Calculated properties

PbHgTe2 (C2/m), -1.6% biaxial strain in the (010) plane by DFT-r2SCAN => volume 31 Å^3/atom
Fe3N (P6322) by DFT (LDA) => volume 9 Å^3/atom [experiment: volume 10.58 Å³/atom (diffraction)]
Mn₂NiAl₂B₂ (No. 65) by SevenNet-0 (machine-learned potential) (remark: doubtful: it relaxed to a cell whose proportions differ from the given one's by over 8%) => volume 10 Å^3/atom
Y₆Rh₂Al₅ZnGe₄ (No. 38) by r²SCAN+D3(BJ) => volume 19 Å^3/atom
Hf3Mo2C2N3 (R3m), at 7.5 GPa by DFT-HSE06 => volume 11 Å^3/atom
C2H6Zn (P21/c) by r²SCAN+D4 => volume 9 Å^3/atom
Zn₂InP₂ (No. 139) by DFT-HSE06 => volume 20 Å^3/atom
Ag₃AuHg₂O₈ (No. 2), under uniaxial strain of -1% in the [100] direction by SevenNet-0 (machine-learned potential) => volume 14 Å^3/atom
PdSe (No. 194) by DFT (LDA) => volume 17 Å^3/atom [experiment: PdSe (P42/mbc): volume 19.50 Å³/atom (153 K, diffraction)]
Sc₄CoCu₃ (No. 25) by DFT-PBEsol => volume 17 Å^3/atom
LiNbO3-type MgTiO₃ (No. 161) by DFT-HSE06 => volume 10 Å^3/atom [experiment: MgTiO3 (R-3): volume 10.25 Å³/atom (diffraction)]
RbCaRhF6 (F-43m) by DFT (LDA) => volume 13 Å^3/atom
Ir₃Al (No. 140) by SG4 => volume 14 Å^3/atom
RbLaSe₂ (No. 166) by DFT-PBEsol => volume 33 Å^3/atom [experiment: volume 33.60 Å³/atom (153 K, diffraction)]
Sr₂CaGa₂P₄ (No. 1), under uniaxial strain of +0.5% in the [100] direction by DFT-r2SCAN => volume 24 Å^3/atom
HgWF6 (R-3) by DFT-PBEsol => volume 24 Å^3/atom
C₁₆H₁₁ClO (No. 1) by rVV10 => volume 10 Å^3/atom [experiment: volume 10.22 Å³/atom (100 K, diffraction)]
Y3Ir (Cmcm), at 6 GPa by PET-MAD-S 1.6 (machine-learned potential) => volume 25 Å^3/atom
Co₄Ge (No. 15), ferromagnetic configuration by DFT-r2SCAN => volume 11 Å^3/atom
Pt₂Ag₅Au₅ (No. 47), under uniaxial strain of -1% in the [010] direction by MACE-MPA-0 (machine-learned potential) => volume 17 Å^3/atom
tetragonal YC₂ by PBEsol+SOC => volume 13 Å^3/atom [experiment: volume 13.95 Å³/atom (diffraction)]
Y₃Au₂Cd₃ (No. 189) by DFT-PBEsol => volume 23 Å^3/atom
simple hexagonal Si (No. 191), initial space group Cmcm by HSE12 => volume 15 Å^3/atom [experiment: Si (Fd-3m): volume 20.02 Å³/atom (diffraction)]
AgCd₂AlSe₄ (No. 121) by PET-MAD-S 1.6+D3(BJ) (machine-learned potential) => volume 26 Å^3/atom
BaCu₂GaS₄ (No. 121) by DFT-r2SCAN => volume 21 Å^3/atom
UGeO₄ (No. 141) by DFT-PBEsol => volume 13 Å^3/atom [experiment: UGeO4 (I41/a): volume 12.09 Å³/atom (diffraction)]
ordered BaIr₂In₁.₅Ga₀.₅ (No. 115) by DFT-r2SCAN => volume 23 Å^3/atom
YbPd₃B (No. 221) by DFT-PBEsol (remark: doubtful) => volume 15 Å^3/atom [experiment: volume 13.66 Å³/atom (diffraction)]
Pb₂MnGa₂O₆ (No. 166), at 5 GPa by DFT-r2SCAN => volume 13 Å^3/atom
CaCu₂O₂ (No. 141) by DFT-r2SCAN => volume 13 Å^3/atom
TiV2TaC4 (P2/m) by BEEF-vdW => volume 10 Å^3/atom
Sr₂Au₂CoO₂Se₂ (No. 139) by SevenNet-l3i5 (machine-learned potential) => volume 18 Å^3/atom